Within DD-RSH-CAM, CSe₂ (space group No. 62) is found to have a theoretical minimum direct band gap of 4.649 eV. BaN₆ (space group No. 11) was studied in vdW-DF3-opt2, where its theoretical minimum direct band gap equals 3.759 eV. MgCd2Zn3S6 (space group P3m1) (+2% biaxial strain in the (11-20) plane) was studied in evGW@r²SCAN, where its theoretical minimum direct band gap equals 2.850 eV. Within PBE0@PBE, ordered YTa₀.₅Nb₀.₅O₄ (space group No. 30) (at 12 GPa) is found to have a theoretical minimum direct band gap of 5.859 eV. CaTiO3 (space group Amm2) was studied in r²SCAN, where its theoretical minimum direct band gap equals 3.178 eV. As measured, CaTiO3 (orthorhombic perovskite, Pnma) has a smallest direct gap of 3.5 eV (Gamma-Gamma, approximate). A sheet of GeBiSbSe4 was studied in PBEsol, where its theoretical minimum direct band gap equals 0.736 eV. stannite SnCdCu₂S₄ was studied in HSE06, where its theoretical minimum direct band gap equals 1.055 eV. In experiments on it, the band gap is 1.24 eV (stannite, 300 K, direct, average or recommended value). Within HSE06, CdZn₅SiO₈ (space group No. 71) is found to have a theoretical minimum direct band gap of 2.432 eV and a median optical excitation energy of 10.62 eV. Within DD-r²SCANH, Nb2O5 (space group C2/m) (+1.5% shear strain between [001] and [010]) is found to have a theoretical minimum direct band gap of 5.251 eV. In the lab, unstrained Nb2O5 (orthorhombic, Pbam) shows a band gap of 3.5 eV. Within HSE06+D3(BJ), C₁₃H₁₆Ru (space group No. 2) (at 6 GPa) (remark: doubtful: the cell isn't fully relaxed) is found to have a theoretical minimum direct band gap of 4.359 eV. Within r²SCAN, GaB₂NP₂ (space group No. 156) (on the lattice of GaB2NAs2) is found to have a theoretical minimum direct band gap of 0.843 eV. Within DD-RSH-CAM, antiperovskite Li₃SeH (+1% biaxial strain in the (111) plane, other dimensions held) is found to have a theoretical minimum direct band gap of 5.496 eV. ordered HfSe₀.₅Te₀.₂₅S₁.₂₅ (space group No. 8) was studied in DD-r²SCANH, where its theoretical minimum direct band gap equals 1.230 eV. InF₃ (space group No. 167) (-0.75% biaxial strain in the (0001) plane) was studied in optB88-vdW, where its theoretical minimum direct band gap equals 3.842 eV. Measurements on unstrained InF3 (R-3c) find a band gap of 8.2 eV. Within vdW-DF-cx, PtHfO₄ (space group No. 65) (started as Cmmm) is found to have a theoretical minimum direct band gap of 0.431 eV. Within PBEsol, ULi₂O₄ (space group No. 65) is found to have a theoretical minimum direct band gap of 1.942 eV. Within HSE06+D3(BJ), C₃H₆N₁₀O₃ (space group No. 1) (at 2 GPa) is found to have a theoretical minimum direct band gap of 2.530 eV and a hole conductivity effective mass (directional harmonic mean) of 1.681 m_e. Within GW (G0W0@PBEsol), PtSnS₄ (space group No. 156) (-3% biaxial strain in the (0001) plane, other dimensions held) is found to have a theoretical minimum direct band gap of 2.119 eV. ZnCd₂S₂Se (space group No. 156) (at 3 GPa) was studied in HSE06@PBE, where its theoretical minimum direct band gap equals 1.640 eV. Within DD-RSH-CAM, B₆NP₅ (space group No. 25) is found to have a theoretical minimum direct band gap of 1.677 eV and a median optical excitation energy of 7.208 eV. Within GW (G0W0@HSE06), CdKCl₂Br (space group No. 123) is found to have a theoretical minimum direct band gap of 4.712 eV. Ta₂O₅ (space group No. 55) (-2% uniaxial strain along [100]) was studied in HSE06@PBE, where its theoretical minimum direct band gap equals 4.907 eV. In experiments on unstrained Ta2O5 (Amm2), the band gap is 4.0 eV (powder, diffuse reflectance). ordered Cd₀.₂₅Hg₀.₂₅Zn₀.₅Te (space group No. 6) (-1.2% biaxial strain in the (001) plane) was studied in r²SCANh, where its theoretical minimum direct band gap equals 1.389 eV. Within HSE06, Sn3PbO8 (space group Pm) (-2% biaxial strain in the (001) plane) is found to have a theoretical minimum direct band gap of 2.104 eV and a median optical excitation energy of 9.311 eV.